First-principles data

| crystal | space group | case | functional | result | measured |
|---|---|---|---|---|---|
| double perovskite Sr2CaTeO6 | - | - | r²SCAN | shear modulus 65 GPa; Young's modulus 165 GPa | - |
| orthorhombic C2 Cr2 V1 | Cmc2_1, #36 | - | PBEsol | volume 9 Å³/atom | C2 Cr2 V1 (Cmcm): volume = 9.27 Å³/atom (diffraction) |
| hexagonal Mn1 S1 | P6_3/mmc, #194 | (11-20) surface | r²SCAN | ionization potential 5.5 eV | - |
| tetragonal Ge1 Nb1 Y1 | P4/nmm, #129 | - | r²SCAN | volume 21 Å³/atom | - |
| orthorhombic K2 O4 Se1 | Pnma, #62 | - | r²SCAN | magnetic moment 0.0 μB/atom | - |
| tetragonal Dy1 Ir2 Ti2 | I4/mmm, #139 | - | r²SCAN | formation energy -0.9 eV/atom | - |
| orthorhombic Ba1 Ca1 Mg1 P2 | Cmc2_1, #36 | - | HSE06 | calculated least direct gap 1.59 eV | - |
| tetragonal O6 Sn1 Ti2 | P4_2/mnm, #136 | - | r²SCAN | formation energy -2.8 eV/atom | - |